How well do first-principles methods describe C16H18N4O4 (P-1)?

Volume
- calculated, r2SCAN+rVV10: 8.8 Å³/atom
- expt.: 9.36 Å³/atom (120 K, diffraction)